Simulation summary

Bi2Te2Se (R-3m), sheet, 1 layer; rev-vdW-DF2; calculated minimum direct band gap: 1.216 eV; vs experiment: bulk Bi2Te2Se (kawazulite, rhombohedral tetradymite-type, R-3m): band gap = 0.3 eV (single crystal, 295 K, infrared reflectance with Kramers-Kronig analysis)
lead bromide (Cmce); GGA-PBE (remark: doubtful: a label or description may not fit the structure that was computed); calculated minimum direct band gap: 2.537 eV; vs experiment: PbBr2 (Pnma): optical gap = 3.93 eV (8 K, two-photon excitation spectroscopy)
Cd2HgSTe2 (010) (Imm2), slab thickness = 6.7 Å; GGA-PBEsol; calculated minimum direct band gap: 1.020 eV
ordered In0.5Al0.5N (110) (I-42d), slab thickness = 10.0 Å; HSE06@PBE; calculated minimum direct band gap: 2.303 eV; vs experiment: In0.5Al0.5N (alloy, wurtzite, P63mc): optical gap = 2.56 eV (film, sputtered on sapphire, degenerate n-type 10^20-10^21 cm-3, Burstein-Moss shifted)
SnCdSSe (R3m); r²SCAN; calculated minimum direct band gap: 0.863 eV
2H-silicon carbide (10-10), 13.3 Å film with H-terminated surfaces; DFT-LDA; calculated minimum direct band gap: 2.864 eV; vs experiment: bulk SiC (3C, F-43m): smallest direct gap = 6.0 eV (298 K)
AgTlSe (010) (Pnma), slab thickness = 4.6 Å; DFT-LDA; calculated minimum direct band gap: 0.816 eV
cadmium metastannate, (0001)-oriented slab, with a thickness of about 15 Å, orientation given in the ordered crystal's own axes; HSE06@PBE; calculated minimum direct band gap: 3.115 eV